First-principles data

With DFT (PBEsol), we obtain for InBNSb (space group P3m1, No. 156) (remark: without LO-TO splitting) a highest phonon wavenumber at q = 0 (without LO–TO splitting) of 852 cm⁻¹.
With DFT (r2SCAN), we obtain for GeSi₃ (space group Imm2, No. 44) (+1.5% biaxial strain in the (010) plane) (remark: without LO-TO splitting) a highest phonon wavenumber at q = 0 (without LO–TO splitting) of 492 cm⁻¹. Experimentally, Si0.75Ge0.25 (diamond-type random alloy, Fd-3m) has a highest zone-centre phonon of 502 cm⁻¹ (film, 300 K, Raman scattering).
Calculations on In5PBiSb3 (space group R3m) with PET-MAD-S 1.6 (machine-learned potential) (remark: without LO-TO splitting) yield a highest phonon wavenumber at q = 0 (without LO–TO splitting) of 301 cm⁻¹.
With SevenNet-l3i5 (machine-learned potential), we obtain for Ta₂LaLiO₆ (space group P4/mmm, No. 123) (remark: without LO-TO splitting) a highest phonon wavenumber at q = 0 (without LO–TO splitting) of 691 cm⁻¹.
Calculations on lanthanum dicarbide (LaC₂) (space group I4/mmm, No. 139) (on the lattice of YC2) with DFT (r2SCAN) (remark: without LO-TO splitting) yield a highest phonon wavenumber at q = 0 (without LO–TO splitting) of 1790 cm⁻¹.
With DFT (r2SCAN), we obtain for 2H delafossite copper aluminum oxide (remark: without LO-TO splitting) a highest phonon wavenumber at q = 0 (without LO–TO splitting) of 862 cm⁻¹. In the lab, CuAlO2 (delafossite 3R, R-3m) shows a highest zone-centre phonon of 773 cm⁻¹ (powder, 300 K, Raman spectroscopy).
Calculations on TiSnCa₂O₆ (space group Pmm2, No. 25) with DFT (r2SCAN) (remark: without LO-TO splitting) yield a highest phonon wavenumber at q = 0 (without LO–TO splitting) of 816 cm⁻¹.
With MACE-MPA-0 (machine-learned potential), we obtain for zinc metastannate (ZnSnO₃) (space group Ibam, No. 72) (remark: without LO-TO splitting) a highest phonon wavenumber at q = 0 (without LO–TO splitting) of 786 cm⁻¹.
Calculations on Mg₃NCl₃ (space group Pm-3m, No. 221) with PET-OMat-S (machine-learned potential) (remark: without LO-TO splitting) yield a highest phonon wavenumber at q = 0 (without LO–TO splitting) of 337 cm⁻¹.
With DFT (PBE), we obtain for a 2D sheet of Ga₂SeS (remark: without LO-TO splitting) a highest phonon wavenumber at q = 0 (without LO–TO splitting) of 332 cm⁻¹.
With rigid-ion Morse (force field), we obtain for Mg₂Ba₂Li₂O₅ (space group P-3m1, No. 164) (remark: without LO-TO splitting) a highest phonon wavenumber at q = 0 (without LO–TO splitting) of 720 cm⁻¹.
Calculations on In2PAs (space group P-4m2) (+1.6% biaxial strain in the (110) plane, other dimensions held) with PET-MAD-S 1.6+D3(BJ) (machine-learned potential) (remark: without LO-TO splitting) yield a highest phonon wavenumber at q = 0 (without LO–TO splitting) of 285 cm⁻¹.
Calculations on fcc scandium dihydride (+1% biaxial strain in the (001) plane) with PET-OMAD-S (machine-learned potential) (remark: without LO-TO splitting) yield a highest phonon wavenumber at q = 0 (without LO–TO splitting) of 1178 cm⁻¹.
Calculations on GaInO₃ (space group R-3, No. 148) (-1% biaxial strain in the (0001) plane) with DFT (PBE) (remark: without LO-TO splitting) yield a highest phonon wavenumber at q = 0 (without LO–TO splitting) of 622 cm⁻¹.
With PET-MAD-S 1.6 (machine-learned potential), we obtain for CaRb₂H₄ (space group I4/mmm, No. 139) (-3% biaxial strain in the (110) plane) (remark: without LO-TO splitting) a highest phonon wavenumber at q = 0 (without LO–TO splitting) of 1216 cm⁻¹.
With BLYP, we obtain for HfSn3S8 (space group R-3m) (remark: without LO-TO splitting) a highest phonon wavenumber at q = 0 (without LO–TO splitting) of 312 cm⁻¹.
With DFT (PBEsol), we obtain for GaInPAs (space group R3m, No. 160) (+1.5% uniaxial strain along [0001], other dimensions held) (remark: without LO-TO splitting) a highest phonon wavenumber at q = 0 (without LO–TO splitting) of 307 cm⁻¹.
Calculations on GaBSb₂ (space group C2/m, No. 12) with DFT (PBE) (remark: without LO-TO splitting) yield a highest phonon wavenumber at q = 0 (without LO–TO splitting) of 265 cm⁻¹.
Calculations on Nb₄TaZrN₆ (space group C2/m, No. 12) with PET-OMat-S (machine-learned potential) (remark: without LO-TO splitting) yield a highest phonon wavenumber at q = 0 (without LO–TO splitting) of 587 cm⁻¹.
With SevenNet-l3i5 (machine-learned potential), we obtain for Fe₆LuGe₃Si₃ (space group P-6m2, No. 187) (remark: without LO-TO splitting) a highest phonon wavenumber at q = 0 (without LO–TO splitting) of 397 cm⁻¹.
Calculations on spinel cadmium aluminum selenide with DFT (PBE) (remark: without LO-TO splitting) yield a highest phonon wavenumber at q = 0 (without LO–TO splitting) of 354 cm⁻¹.
With DFT (PBEsol), we obtain for titanium orthosilicate (TiSiO₄) (space group P2, No. 3) (remark: without LO-TO splitting) a highest phonon wavenumber at q = 0 (without LO–TO splitting) of 1114 cm⁻¹.
With DFT (PBE), we obtain for matlockite-type CaFCl (+3.6% biaxial strain in the (100) plane) (remark: without LO-TO splitting) a highest phonon wavenumber at q = 0 (without LO–TO splitting) of 325 cm⁻¹.
With SevenNet-l3i5 (machine-learned potential), we obtain for Nb₂PbCaO₆ (space group P4/mmm, No. 123) (remark: without LO-TO splitting) a highest phonon wavenumber at q = 0 (without LO–TO splitting) of 636 cm⁻¹.